First-principles data

1. monoclinic ZrO2 (P21/c), -1% uniaxial strain along [001]: DFT (LDA) volume 11.3 Å³/atom [experiment: unstrained ZrO2 (P21/c): volume = 11.70 Å³/atom (diffraction)]
2. cubic Y11OsFe3 (Fm-3m): DFT-PBE volume 25.3 Å³/atom
3. orthorhombic Mg5ZnO6 (Cmmm): DFT-PBE volume 9.7 Å³/atom
4. orthorhombic GaAlAs2 (Pmc21): PET-OMat-S (machine-learned potential) volume 23.7 Å³/atom
5. NaZnHCl2 (Pmmm), at 20 GPa: DFT-PBEsol volume 13.0 Å³/atom
6. monoclinic Pd8GeSi7 (Pm): DFT-PBE volume 15.2 Å³/atom
7. CdIn4As4S (R3m), +0.5% biaxial strain in the (10-10) plane: DFT-PBEsol volume 27.8 Å³/atom
8. trigonal Ru2PtNi (P3m1): DFT-PBE volume 13.7 Å³/atom
9. trigonal InGaAs2 (P3m1): DFT-PBEsol volume 25.4 Å³/atom
10. cubic K2NaAlF6 (Fm-3m), -2.25% biaxial strain in the (111) plane: DFT-PBEsol volume 13.0 Å³/atom [experiment: unstrained K2NaAlF6 (Fm-3m): volume = 13.36 Å³/atom (diffraction)]
11. rhombohedral NbSTe (R3m): DFT (LDA) volume 21.7 Å³/atom
12. trigonal Zn4S3Se (P3m1), -2% biaxial strain in the (0001) plane: DFT-PBE volume 20.4 Å³/atom